| formula | space group | observed | theory | atomic volume [Å³/atom] |
|---|---|---|---|---|
| tetragonal CdZn₃Te₄ | I-42m, tetragonal | - | r²SCAN+rVV10 | 29.7 |
| Ac6MoO12 | R-3 | - | r²SCAN | 17.6 |
| tetragonal MgRu₂ZnSi₂ | P-4m2, tetragonal | - | r²SCAN | 13.3 |
| Pt2ZnAl | P4/mmm | - | r²SCAN | 14.2 |
| rhombohedral C60 polymer (C) | R-3m | volume = 9.95 Å³/atom (diffraction) | HSE06+D3 | 9.8 |
| rhombohedral Ga₂GeSiTe₂ | R3m, rhombohedral | - | r²SCAN+rVV10 | 27.1 |
| triclinic Cs₁₆Li₁₆Co₇O₂₈(PO₄) | P1, triclinic | - | r²SCAN+U | 16.5 |
| trigonal bismuth uranate (Bi₂UO₆) | P-3m1, trigonal | - | r²SCAN | 13.9 |
| monoclinic Li₂CaLuMgGaN₄ | P2₁/m, monoclinic | - | r²SCAN | 11.6 |
| GeNb5WSeS6 | Pm | - | r²SCAN | 20.1 |
| CaTiO3 | R-3c | CaTiO3 (Pnma): volume = 11.17 Å³/atom (298 K, diffraction) | r²SCAN+U | 11.2 |
| monoclinic germanium arsenide (GeAs) | C2/m, monoclinic | - | r²SCANh | 25.3 |